Computed values

NiO in Fm-3m; GGA-PBE; average volume per atom 9 Å^3/atom [observed: volume 9.08 Å³/atom (diffraction)]
SnSi$_5$ in Imm2, no. 44, (010)-oriented surface, 17.8-Å-thick slab passivated with hydrogen; GGA-PBEsol; E$_{surf}$ with the bulk solid and H$_2$ molecules as reference states 0.186 J/m2
β-trisilicon tetranitride, neutral O at an interstitial site, supercell size: 28 atoms, chemical potential limit: Si-rich; GGA-PBE; E$_{form}$ 1.7 eV
Ba$_2$LaNbO$_6$ in C2/m, no. 12, (010)-oriented surface, thickness t = 6.1 Å; GGA-PBE; EA 1.6 eV
NiCoO$_2$ in R$\bar{3}$m, no. 166, (11$\bar{2}$0)-oriented surface, thickness t = 7.0 Å; GGA-PBE (remark: doubtful: it includes the strain energy of another functional's geometry); surface energy σ 1.3 J/m2
Zn$_3$S$_2$Se in Cm, no. 8, Sb substituting for S (site 1 of 4), doped with 12.5% antimony; r2SCAN meta-GGA; a 14.37 Å; lattice parameter b 3.895 Å; length of lattice vector c 9.454 Å; average distance from the dopant site to its 4 nearest neighbors 2.558 Å; lattice volume change on a per-atom basis 3.186 %
Hg$_3$Zn$_2$SeTe$_4$ in Cm, no. 8, neutral Cu at an interstitial site, 30-atom cell, μ$_i$ = μ$_i$(pure element); SevenNet-0 (machine-learned potential); E$_{form}$ 0.8 eV
3C-SiC in F-43m, In substituting for Si, 1 in 27; GGA-PBE (remark: doubtful: the moment doesn't fit the electron count, so bands are partly filled on this k-mesh); net μ$_{spin}$ per cell 0.778 Bohr magnetons; maximum spin magnetic moment on a single atom 0.036 Bohr magnetons
NbMoS$_4$ in Pmmn, no. 59; LAK (remark: doubtful); average DOS within approximately ±0.4 eV of the Fermi level 0.407 states/eV per atom
eta-AuSn4 in Ccce; GGA-PBEsol; a 6.549 Å; lattice parameter b 11.73 Å; length of lattice vector c 6.441 Å; crystal density 9.020 g/cm^3; mean nearest-neighbor separation 2.855 Å; smallest interatomic separation 2.855 Å [observed: a = 6.516 Å (298 K, Bond X-ray diffractometry, on the paper's own axes); AuSn4 (η, PtSn4 type, Aea2): density 9.2 g/cm³]
Zn$_8$S$_5$Se$_3$ in P3m1, no. 156, P substituting for S (site 1 of 5), doped with 6.67% phosphorus; DFT-LDA (remark: doubtful); net μ$_{spin}$ per cell 0.000 Bohr magnetons; maximum spin magnetic moment on a single atom 0.000 Bohr magnetons
Ruddlesden–Popper Sr3Ti2O7 in I4/mmm, Fe substituting for Ti, 1 in 4; vdW-DF-C09 (remark: doubtful); maximum spin magnetic moment on a single atom 1.620 Bohr magnetons